Simulation summary

Formula; Symmetry; Theory; Result; observed
HfO2; P42/nmc; HSE; "theoretical minimum direct band gap 6.42 eV; density ρ 10.54 g/cc"; "HfO2 (monoclinic, P21/c): smallest direct gap 5.61 eV (powder, 300 K, diffuse reflectance); HfO2 (phase not stated): density 10.2 g/cm³"
MgCo4F10; C2; r²SCAN+U; net magnetic moment μ 0.40 Bohr magnetons per atom; -
rhombohedral SnCu2Ca; R-3m; r²SCAN; formation energy per atom -0.26 eV per atom; -
CaVF7; Imma; r²SCAN+rVV10; mean atomic volume 16.2 Å^3/atom; -
Sr3MnBi2O; P4/nmm; r²SCAN; net magnetic moment μ 0.00 Bohr magnetons per atom; -
orthorhombic MnAs2; Pnnm; r²SCAN; theoretical band gap 0.00 eV; -
RaSr2TeO6; Imm2; r²SCAN; "density ρ 6.48 g/cc; cohesive energy 4.92 eV per atom"; -
orthorhombic BeLiPO4; Pna21; r²SCAN; formation energy per atom -2.69 eV per atom; -
LuW2B4; Immm; r²SCAN; net magnetic moment μ 0.00 Bohr magnetons per atom; -
monoclinic In2HgSeS3; P21/m; r²SCAN+rVV10; net magnetic moment μ 0.00 Bohr magnetons per atom; -
La2CuCoO6; R-3; r²SCAN+U; "max. atomic moment 2.79 Bohr magnetons; net magnetization 0.20 T"; -
monoclinic C3N3Cl3; C2/c; HSE; theoretical minimum direct band gap 5.41 eV; -
cubic TaK3S4; I-43m; HSE; formation energy per atom -1.36 eV per atom; -
rhombohedral V3MgO4; R-3m; r²SCAN+U; theoretical band gap 2.25 eV; -
tetragonal Mn4ThY2Ge4; I4/mmm; r²SCAN; net magnetic moment μ 0.00 Bohr magnetons per atom; -
rhombohedral SnGaIr3S2; R-3m; r²SCAN; net magnetic moment μ 0.00 Bohr magnetons per atom; -
K3NaF4; Pm-3m; HSE; net magnetic moment μ 0.00 Bohr magnetons per atom; -
orthorhombic NbLi3O4; Pmn21; HSE; "theoretical minimum direct band gap 7.27 eV; density ρ 3.28 g/cc"; -
cubic KCs2P; F-43m; r²SCAN; mean atomic volume 37.7 Å^3/atom; -
rhombohedral BiTl3Te3; R3c; r²SCAN+rVV10; net magnetic moment μ 0.00 Bohr magnetons per atom; -
orthorhombic U3O6F; Immm; r²SCAN; "density ρ 11.33 g/cc; energy relative to competing phases 23 meV per atom; cohesive energy 7.06 eV per atom; N(EF) 0.55 per eV per atom"; -
Cd2GeSe4; I-42m; r²SCAN+rVV10; "density ρ 5.21 g/cc; energy relative to competing phases 10 meV per atom; cohesive energy 3.05 eV per atom"; -
rhombohedral BiAgTe2; R-3m; HSE06 with spin-orbit coupling; Eg^dir − Eg (HSE06+SOC) 0.39 eV; -
FeKCs2F6 double perovskite; -; r²SCAN+U; formation energy per atom -2.98 eV per atom; -
rhombohedral ordered Hf1.5Zr1.5N4; R3; HSE; theoretical band gap 1.73 eV; -
Sr2MgO2Cl2; I4/mmm; r²SCAN+rVV10; mean atomic volume 17.7 Å^3/atom; -
NbBeB; P-6m2; GGA-PBE; "density ρ 6.18 g/cc; energy relative to competing phases -98 meV per atom; cohesive energy 6.33 eV per atom; N(EF) 0.09 per eV per atom"; -
orthorhombic Ag2S; Cmcm; r²SCAN+D4; mean atomic volume 19.6 Å^3/atom; Ag2S (P21/c): volume 17.97 Å³/atom (diffraction)
LaOF; P42/mmc; r²SCAN; mean atomic volume 15.8 Å^3/atom; LaOF (R-3m): volume 15.96 Å³/atom (diffraction)
orthorhombic Li2NaN3; Pmmm; r²SCAN; mean atomic volume 10.9 Å^3/atom; -
rhombohedral Y2Te3; R-3m; GGA-PBE; mean atomic volume 36.9 Å^3/atom; -
rorisite (CaClF); P4/nmm; r²SCAN+rVV10; formation energy per atom -3.60 eV per atom; -